DFT results

CdMg2Te6Zn3 in No. 156, +2.4% biaxial strain in the (0001) plane
functional: r2SCAN meta-GGA
remark: without LO-TO splitting
top zone-centre optical mode: 279 cm^-1

S3Y2 in No. 70, on the lattice of Sc2S3
functional: GGA-PBEsol
remark: without LO-TO splitting
top zone-centre optical mode: 403 cm^-1

PoSe2 in No. 12
functional: vdW-DF
remark: without LO-TO splitting
top zone-centre optical mode: 185 cm^-1

CaGa3La2 in No. 123
functional: HSE06 hybrid DFT
remark: without LO-TO splitting
top zone-centre optical mode: 179 cm^-1

FeMoV2 in No. 225
functional: vdW-DF
remark: without LO-TO splitting
top zone-centre optical mode: 257 cm^-1

S3SeVW in No. 156
functional: r²SCAN+D3(BJ)
remark: without LO-TO splitting
top zone-centre optical mode: 441 cm^-1

D022 TaAl3 in I4/mmm, +1.5% shear strain between [100] and [001]
functional: r2SCAN meta-GGA
remark: without LO-TO splitting
top zone-centre optical mode: 369 cm^-1

Ca2Co3FeP2Si2 in No. 5, +2.4% biaxial strain in the (001) plane, other dimensions held
functional: r2SCAN meta-GGA
remark: without LO-TO splitting
top zone-centre optical mode: 395 cm^-1

Br2Cl4K2Mn in No. 139, +2.4% biaxial strain in the (001) plane, other dimensions held
functional: GGA-PBEsol
remark: without LO-TO splitting
top zone-centre optical mode: 342 cm^-1

Mo3Nb2Ti in No. 35, +3.6% biaxial strain in the (100) plane
functional: GGA-PBEsol
remark: without LO-TO splitting
top zone-centre optical mode: 227 cm^-1

As4Ga7Sb3 in No. 160, at 2 GPa
functional: GGA-PBEsol
remark: without LO-TO splitting
top zone-centre optical mode: 263 cm^-1

Au2GaAlO4 in P-6m2
functional: r2SCAN meta-GGA
remark: without LO-TO splitting
top zone-centre optical mode: 785 cm^-1

AgPS in Pnma, -1.2% biaxial strain in the (001) plane
functional: PET-OMAD-S (machine-learned potential)
remark: without LO-TO splitting
top zone-centre optical mode: 508 cm^-1

Ba4InP4Tl3 in No. 8
functional: PET-OMat-S (machine-learned potential)
remark: without LO-TO splitting
top zone-centre optical mode: 231 cm^-1

NbVN in P4/nmm
functional: SevenNet-l3i5 (machine-learned potential)
remark: without LO-TO splitting
top zone-centre optical mode: 688 cm^-1

phenacite-type Ge3N4, at 5 GPa
functional: r²SCAN+D3(BJ)-ATM
remark: without LO-TO splitting
top zone-centre optical mode: 950 cm^-1
measured: Ge3N4 (Fd-3m) at ambient pressure: highest zone-centre phonon 856 cm⁻¹ (powder, Raman spectroscopy)

MgOSc3 in No. 221, +1.5% shear strain between [110] and [001]
functional: r2SCAN meta-GGA
remark: without LO-TO splitting
top zone-centre optical mode: 412 cm^-1

Al3CuSn2Y3 in No. 189
functional: MACE-MPA-0 (machine-learned potential)
remark: without LO-TO splitting
top zone-centre optical mode: 263 cm^-1

B1 CdSe, +2% biaxial strain in the (001) plane
functional: HSE12
remark: without LO-TO splitting
top zone-centre optical mode: 110 cm^-1
measured: unstrained CdSe (P63mc): zone-centre TO phonon 20.6 meV (300 K)

Li2O in Fm-3m, +4.5% shear strain between [001] and [110]
functional: GGA-PBEsol
remark: without LO-TO splitting
top zone-centre optical mode: 542 cm^-1
measured: unstrained Li2O (antifluorite, Fm-3m): highest zone-centre phonon 520 cm⁻¹ (powder, Raman spectroscopy)

O3PtSr in No. 63
functional: GAM
remark: without LO-TO splitting
top zone-centre optical mode: 522 cm^-1

MgNOY in No. 26
functional: BEEF-vdW
remark: without LO-TO splitting
top zone-centre optical mode: 521 cm^-1

GaIn4P2Sb3 in No. 160
functional: BEEF-vdW
remark: without LO-TO splitting
top zone-centre optical mode: 314 cm^-1

Nb2W5 in No. 166, +0.5% biaxial strain in the (0001) plane
functional: GGA-PBEsol
remark: without LO-TO splitting
top zone-centre optical mode: 244 cm^-1

Cl2HK3 in No. 164
functional: r2SCAN meta-GGA
remark: without LO-TO splitting
top zone-centre optical mode: 630 cm^-1

vacancy-ordered double perovskite Br6PtRb2
functional: GGA-PBEsol
remark: without LO-TO splitting
top zone-centre optical mode: 237 cm^-1

PSeCl in P3m1
functional: PBEsol+D3
remark: without LO-TO splitting
top zone-centre optical mode: 398 cm^-1

GePbSeTe in No. 160
functional: PET-MAD-S 1.6 (machine-learned potential)
remark: without LO-TO splitting
top zone-centre optical mode: 162 cm^-1

rhombohedral Se in R-3
functional: r²SCAN+D3(BJ)
remark: without LO-TO splitting
top zone-centre optical mode: 246 cm^-1
measured: Se (trigonal, P3121): highest zone-centre phonon 237 cm⁻¹ (A1 mode, Raman scattering)

As2BaLaPd2 in No. 164
functional: GGA-PBEsol
remark: without LO-TO splitting
top zone-centre optical mode: 217 cm^-1

Cd4S5Sn in No. 139
functional: r2SCAN meta-GGA
remark: without LO-TO splitting
top zone-centre optical mode: 268 cm^-1

C4MoTa4 in No. 87
functional: HSE06 hybrid DFT
remark: without LO-TO splitting
top zone-centre optical mode: 753 cm^-1